Relaxed structures from a DFT study of Ce on B's site in BN (F-43m)

They can include metastable forms and reference structures, such as a clean host or a free molecule. Learned potentials proposed many of the starting structures, and made any amorphous part.

A periodic cell (B63CeN64, net moment 1 μB), relaxed in DD-RSH-CAM with forces of up to 0.27 eV/Å left:
128
Lattice="-7.2194 0 7.2194 0 7.2194 7.2194 -7.2194 7.2194 0" pbc="T T T"
Ce -7.218 7.217 0.023
B -3.61 5.414 1.805
N -2.706 2.705 2.703
N -4.514 4.512 2.704
N -6.326 6.325 2.704
N -8.112 8.11 2.703
B -3.61 3.608 3.61
B -9.033 5.404 3.628
B -5.415 5.413 3.611
B -1.806 5.414 3.607
B -7.22 7.218 3.615
B -3.61 7.221 3.611
B -9.024 9.022 3.61
B -5.406 9.032 3.628
B -7.218 10.829 3.61
N -4.514 2.705 4.511
N -6.316 4.513 4.511
N -2.706 4.513 4.511
N -8.124 6.315 4.513
N -4.514 6.314 4.511
N -9.926 8.123 4.511
N -6.316 8.122 4.513
N -8.124 9.924 4.511
B -9.032 3.626 5.406
B -5.415 3.611 5.414
B -10.813 5.405 5.407
B -7.219 5.415 5.415
B -3.611 5.414 5.414
B -9.024 7.219 5.416
B -5.416 7.217 5.416
B -10.829 9.023 5.415
B -7.221 9.022 5.415
B -3.628 9.031 5.406
B -9.025 10.826 5.415
B -5.407 10.811 5.407
N -6.326 2.71 6.323
N -8.124 4.516 6.313
N -4.514 4.513 6.312
N -9.925 6.315 6.314
N -6.318 6.317 6.316
N -2.708 6.324 6.323
N -11.734 8.113 6.323
N -8.122 8.12 6.316
N -4.516 8.122 6.314
N -9.926 9.924 6.313
N -6.316 9.922 6.314
N -8.114 11.729 6.324
B -7.219 3.617 7.219
B -9.024 5.415 7.22
B -5.415 5.415 7.218
B -10.826 7.219 7.219
B -7.22 7.218 7.219
B -3.615 7.217 7.219
B -9.024 9.022 7.218
B -5.416 9.022 7.22
B -10.83 10.828 7.222
B -7.221 10.821 7.219
B -3.61 10.828 7.216
B -12.566 9.093 7.271
B -9.093 12.564 7.271
N -8.113 2.709 8.11
N -9.927 4.513 8.121
N -6.315 4.515 8.121
N -11.734 6.324 8.112
N -8.122 6.317 8.119
N -4.515 6.315 8.121
N -9.925 8.122 8.121
N -6.318 8.12 8.119
N -2.707 8.112 8.11
N -8.124 9.922 8.121
N -4.513 9.924 8.121
N -11.683 9.975 8.124
N -9.976 11.681 8.124
N -6.326 11.729 8.111
N -13.266 8.389 8.385
N -8.391 13.265 8.385
B -9.025 3.611 9.023
B -5.406 3.627 9.033
B -7.221 5.415 9.023
B -3.628 5.404 9.033
B -9.025 7.218 9.023
B -5.415 7.219 9.023
B -10.811 9.033 9.034
B -7.219 9.022 9.023
B -3.611 9.023 9.023
B -9.034 10.81 9.034
B -5.415 10.826 9.024
B -12.564 7.271 9.094
B -14.386 9.093 9.091
B -7.272 12.562 9.092
B -9.095 14.384 9.092
N -8.124 4.512 9.923
N -9.927 6.314 9.922
N -6.316 6.314 9.921
N -8.124 8.123 9.92
N -4.513 8.123 9.922
N -9.927 9.926 9.927
N -6.316 9.925 9.922
N -11.732 11.73 9.927
N -11.682 8.124 9.975
N -13.535 9.975 9.974
N -8.125 11.68 9.975
N -9.976 13.532 9.974
B -5.407 5.405 10.813
B -7.22 7.219 10.821
B -9.033 9.032 10.812
B -5.415 9.023 10.826
B -10.83 10.828 10.83
B -7.222 10.827 10.83
B -10.83 14.435 10.829
N -8.116 6.324 11.724
N -9.974 8.123 11.683
N -6.325 8.113 11.724
N -11.732 9.926 11.731
N -8.123 9.972 11.683
N -13.536 11.683 11.683
N -9.928 11.73 11.731
N -11.685 13.533 11.682
B -9.09 7.27 12.566
B -7.271 9.088 12.567
B -14.388 12.569 12.567
B -12.57 14.385 12.566
N -8.383 8.38 13.268
N -13.277 13.277 13.272
N -9.974 9.973 13.533
N -11.685 11.683 13.533
B -9.091 9.09 14.384
B -12.568 12.566 14.385

A periodic cell (B63CeN64, charge -1, net moment 2 μB), relaxed in DD-RSH-CAM with forces of up to 0.17 eV/Å left:
128
Lattice="-7.2194 0 7.2194 0 7.2194 7.2194 -7.2194 7.2194 0" pbc="T T T"
B -3.61 3.608 0.002
Ce -7.22 7.217 0.017
B -3.61 5.413 1.802
N -2.707 2.705 2.704
N -4.514 4.512 2.704
N -6.325 6.325 2.707
N -8.114 8.111 2.707
B -7.22 3.609 3.612
B -3.61 3.609 3.612
B -9.032 5.403 3.63
B -5.415 5.413 3.614
B -1.805 5.414 3.61
B -7.22 7.218 3.617
B -3.61 7.22 3.611
B -9.025 9.024 3.613
B -5.408 9.034 3.631
B -7.22 10.828 3.612
N -4.514 2.705 4.51
N -6.314 4.512 4.511
N -2.706 4.512 4.511
N -8.123 6.314 4.514
N -4.513 6.313 4.511
N -9.927 8.123 4.511
N -6.317 8.123 4.515
N -8.126 9.924 4.511
B -3.61 1.804 5.413
B -5.416 3.609 5.414
B -7.218 5.413 5.414
B -3.611 5.413 5.413
B -9.024 7.22 5.414
B -5.415 7.217 5.414
B -7.222 9.024 5.414
B -3.627 9.033 5.405
B -9.024 10.827 5.414
B -5.408 10.813 5.405
N -6.325 2.709 6.323
N -8.123 4.515 6.314
N -4.514 4.512 6.311
N -9.924 6.314 6.314
N -6.318 6.316 6.315
N -2.707 6.324 6.322
N -11.732 8.112 6.322
N -8.122 8.12 6.315
N -4.516 8.122 6.314
N -9.926 9.924 6.311
N -6.317 9.922 6.314
N -8.115 11.728 6.323
B -7.219 3.615 7.221
B -9.024 5.413 7.223
B -5.415 5.413 7.22
B -10.826 7.219 7.221
B -7.22 7.218 7.221
B -3.615 7.218 7.221
B -9.024 9.024 7.22
B -5.416 9.024 7.223
B -10.83 10.828 7.221
B -7.221 10.822 7.221
B -12.566 9.092 7.271
B -9.092 12.564 7.271
N -8.113 2.709 8.111
N -9.927 4.512 8.122
N -6.316 4.515 8.121
N -11.733 6.325 8.112
N -8.122 6.316 8.119
N -4.516 6.314 8.12
N -9.924 8.122 8.12
N -6.318 8.121 8.119
N -2.708 8.112 8.112
N -8.124 9.922 8.121
N -4.513 9.925 8.123
N -11.681 9.975 8.122
N -9.978 11.682 8.122
N -6.327 11.727 8.111
N -13.269 8.392 8.382
N -8.388 13.266 8.381
B -9.023 3.61 9.021
B -5.407 3.626 9.031
B -7.222 5.413 9.022
B -3.628 5.403 9.03
B -9.024 7.217 9.022
B -5.415 7.22 9.022
B -10.811 9.034 9.03
B -7.218 9.024 9.022
B -3.611 9.023 9.021
B -9.033 10.811 9.031
B -5.417 10.827 9.021
B -12.566 7.273 9.09
B -14.388 9.093 9.091
B -7.271 12.563 9.09
B -9.092 14.384 9.089
N -8.126 4.512 9.923
N -9.926 6.313 9.923
N -6.316 6.314 9.92
N -8.123 8.123 9.92
N -4.513 8.124 9.923
N -9.927 9.927 9.925
N -6.314 9.925 9.923
N -11.732 11.73 9.925
N -11.683 8.125 9.973
N -13.537 9.974 9.975
N -8.122 11.682 9.975
N -9.975 13.533 9.972
B -7.22 7.218 10.823
B -9.032 9.034 10.814
B -5.416 9.023 10.83
B -10.829 10.829 10.833
B -12.627 12.623 10.814
B -10.83 14.436 10.83
N -8.116 6.324 11.726
N -9.975 8.125 11.682
N -6.324 8.112 11.725
N -11.732 9.927 11.73
N -8.123 9.973 11.681
N -13.536 11.683 11.681
N -9.927 11.73 11.731
N -11.685 13.532 11.682
B -9.089 7.273 12.566
B -7.271 9.088 12.566
B -9.032 10.844 12.624
B -14.388 12.568 12.566
B -10.813 12.623 12.625
B -12.571 14.383 12.567
N -8.381 8.382 13.271
N -13.279 13.275 13.272
N -9.975 9.973 13.535
N -11.684 11.683 13.535
B -9.091 9.09 14.388
B -12.569 12.565 14.388

A periodic cell (B63CeN64, charge -3, net moment 4 μB), relaxed in DD-RSH-CAM with forces of up to 0.15 eV/Å left:
128
Lattice="-7.2194 0 7.2194 0 7.2194 7.2194 -7.2194 7.2194 0" pbc="T T T"
N -2.707 2.705 2.704
N -4.514 4.512 2.704
N -6.325 6.323 2.709
N -8.114 8.113 2.709
B -3.611 -0.001 3.611
B -7.22 3.608 3.611
B -3.61 3.609 3.61
B -0.001 3.609 3.611
B -5.415 5.413 3.613
B -1.806 5.412 3.608
B -7.22 7.218 3.619
B -3.61 7.218 3.611
B -9.025 9.023 3.613
B -5.406 9.032 3.628
N -4.513 2.706 4.511
N -6.316 4.511 4.511
N -2.707 4.512 4.511
N -8.125 6.314 4.514
N -4.513 6.314 4.511
N -9.927 8.123 4.511
N -6.315 8.123 4.514
N -8.124 9.925 4.511
B -5.416 3.612 5.416
B -7.218 5.414 5.417
B -3.614 5.413 5.415
B -9.024 7.22 5.417
B -5.416 7.217 5.417
B -10.826 9.023 5.415
B -7.222 9.023 5.417
B -3.626 9.034 5.407
B -9.024 10.825 5.415
B -5.404 10.811 5.407
N -6.325 2.711 6.322
N -8.124 4.514 6.313
N -4.513 4.512 6.312
N -9.924 6.314 6.313
N -6.317 6.316 6.315
N -2.713 6.323 6.322
N -11.727 8.114 6.323
N -8.122 8.121 6.316
N -4.516 8.123 6.313
N -9.926 9.925 6.312
N -6.316 9.923 6.313
N -8.115 11.726 6.322
B -7.22 3.616 7.22
B -3.61 3.609 7.219
B -9.024 5.413 7.222
B -5.416 5.414 7.219
B -10.822 7.218 7.22
B -7.22 7.218 7.221
B -3.618 7.219 7.22
Ce -0.002 7.217 7.217
B -9.024 9.023 7.219
B -5.416 9.024 7.222
B -7.22 10.821 7.22
B -3.61 10.828 7.219
B -12.569 9.09 7.269
B -9.09 12.567 7.269
N -8.114 2.708 8.111
N -9.927 4.511 8.121
N -6.315 4.514 8.122
N -11.728 6.324 8.111
N -8.122 6.316 8.119
N -4.516 6.313 8.122
N -9.924 8.123 8.122
N -6.318 8.121 8.119
N -2.712 8.113 8.111
N -8.125 9.923 8.122
N -4.513 9.926 8.121
N -11.684 9.974 8.121
N -9.975 11.683 8.121
N -6.326 11.728 8.111
N -13.271 8.386 8.384
N -8.387 13.271 8.383
B -9.025 3.611 9.023
B -10.827 5.413 9.023
B -7.222 5.413 9.024
B -9.025 7.216 9.024
B -5.415 7.22 9.024
B -10.812 9.033 9.035
B -7.218 9.024 9.024
B -3.613 9.024 9.023
B -12.625 10.845 9.035
B -9.034 10.811 9.035
B -5.415 10.826 9.023
B -10.846 12.623 9.035
B -12.569 7.267 9.092
B -14.388 9.09 9.092
B -7.271 12.567 9.091
B -9.09 14.389 9.091
N -8.124 4.511 9.923
N -9.926 6.314 9.923
N -6.315 6.314 9.921
N -8.124 8.123 9.921
N -4.514 8.123 9.923
N -9.927 9.926 9.925
N -6.315 9.925 9.923
N -11.732 11.73 9.925
N -11.684 8.122 9.973
N -13.536 9.974 9.973
N -8.123 11.682 9.972
N -9.975 13.535 9.973
B -7.22 7.218 10.823
B -9.035 9.034 10.814
B -5.415 9.024 10.827
B -10.829 10.828 10.831
B -12.624 12.622 10.814
B -9.034 12.624 10.847
N -8.115 6.323 11.725
N -9.975 8.122 11.681
N -6.325 8.114 11.725
N -11.732 9.926 11.729
N -8.123 9.974 11.681
N -13.536 11.682 11.681
N -9.927 11.731 11.729
N -11.684 13.534 11.681
B -9.095 7.269 12.568
B -7.271 9.094 12.568
B -9.036 10.845 12.626
B -14.389 12.562 12.568
B -10.813 12.622 12.626
B -12.565 14.387 12.568
N -8.389 8.387 13.266
N -13.271 13.269 13.267
N -9.975 9.974 13.534
N -11.684 11.682 13.534
B -9.093 9.092 14.386
B -12.566 12.564 14.386

A periodic cell (B63CeN64, charge -2, net moment 3 μB), relaxed in DD-RSH-CAM with forces of up to 0.10 eV/Å left:
128
Lattice="-7.2194 0 7.2194 0 7.2194 7.2194 -7.2194 7.2194 0" pbc="T T T"
B -3.61 3.609 0.002
Ce -7.218 7.219 0.019
B -3.61 5.414 1.804
N -2.707 2.705 2.703
N -4.514 4.512 2.703
N -6.325 6.324 2.704
N -8.114 8.113 2.704
B -5.415 1.804 3.61
B -1.806 1.804 3.61
B -7.22 3.609 3.611
B -3.61 3.609 3.609
B -9.033 5.404 3.63
B -5.415 5.413 3.61
B -1.806 5.413 3.61
B -10.829 7.218 3.611
B -7.22 7.219 3.614
B -3.61 7.219 3.61
B -5.406 9.032 3.63
B -7.22 10.828 3.611
N -4.513 2.706 4.51
N -6.314 4.513 4.51
N -2.708 4.511 4.51
N -8.123 6.316 4.514
N -4.514 6.312 4.51
N -9.926 8.125 4.51
N -6.316 8.121 4.514
N -8.126 9.924 4.511
B -9.034 3.626 5.409
B -5.415 3.611 5.415
B -7.218 5.413 5.415
B -3.612 5.414 5.416
B -9.025 7.221 5.416
B -5.415 7.216 5.416
B -10.828 9.023 5.416
B -7.222 9.023 5.415
B -3.627 9.033 5.408
B -9.024 10.826 5.415
B -5.406 10.812 5.409
N -6.326 2.711 6.321
N -8.124 4.516 6.314
N -4.514 4.513 6.309
N -9.924 6.315 6.314
N -6.318 6.316 6.315
N -2.711 6.324 6.32
N -11.728 8.113 6.32
N -8.122 8.121 6.315
N -4.516 8.122 6.314
N -9.925 9.924 6.309
N -6.316 9.92 6.314
N -8.114 11.725 6.321
B -7.219 3.617 7.219
B -3.61 3.609 7.216
B -9.025 5.414 7.222
B -5.414 5.413 7.218
B -10.823 7.22 7.219
B -7.22 7.219 7.22
B -3.616 7.218 7.219
B -9.026 9.023 7.218
B -5.415 9.023 7.222
B -7.221 10.82 7.219
B -12.566 9.092 7.265
B -9.093 12.564 7.265
N -8.112 2.709 8.111
N -9.926 4.512 8.123
N -6.316 4.516 8.121
N -11.73 6.326 8.112
N -8.122 6.316 8.12
N -4.517 6.315 8.121
N -9.923 8.122 8.121
N -6.318 8.12 8.12
N -2.71 8.111 8.112
N -8.124 9.92 8.121
N -4.514 9.924 8.123
N -11.681 9.977 8.119
N -9.978 11.68 8.12
N -6.328 11.727 8.111
N -13.265 8.393 8.381
N -8.394 13.263 8.382
B -9.024 3.61 9.023
B -5.405 3.626 9.031
B -7.222 5.413 9.025
B -9.025 7.216 9.025
B -5.415 7.221 9.025
B -10.813 9.034 9.032
B -7.218 9.023 9.025
B -3.611 9.022 9.023
B -9.034 10.811 9.031
B -5.416 10.828 9.022
B -10.847 12.622 9.032
B -12.566 7.273 9.092
B -14.385 9.093 9.092
B -7.274 12.563 9.092
B -9.093 14.384 9.092
N -8.126 4.512 9.924
N -9.927 6.312 9.924
N -6.316 6.315 9.921
N -8.123 8.121 9.921
N -4.513 8.125 9.924
N -9.928 9.927 9.924
N -6.314 9.925 9.923
N -11.731 11.729 9.924
N -11.684 8.124 9.975
N -13.535 9.975 9.975
N -8.125 11.681 9.975
N -9.975 13.532 9.975
B -7.22 7.218 10.827
B -9.034 9.033 10.812
B -10.83 10.828 10.831
B -12.625 12.623 10.812
N -8.116 6.323 11.729
N -9.975 8.124 11.681
N -6.324 8.114 11.729
N -11.732 9.927 11.731
N -8.125 9.973 11.681
N -13.535 11.683 11.681
N -9.927 11.73 11.731
N -11.684 13.533 11.681
B -9.091 7.272 12.568
B -7.273 9.09 12.568
B -14.386 12.566 12.569
B -10.813 12.622 12.628
B -12.568 14.385 12.568
N -8.384 8.383 13.271
N -13.275 13.274 13.271
N -9.976 9.975 13.535
N -11.683 11.681 13.536
B -9.092 9.091 14.386
B -12.567 12.565 14.387
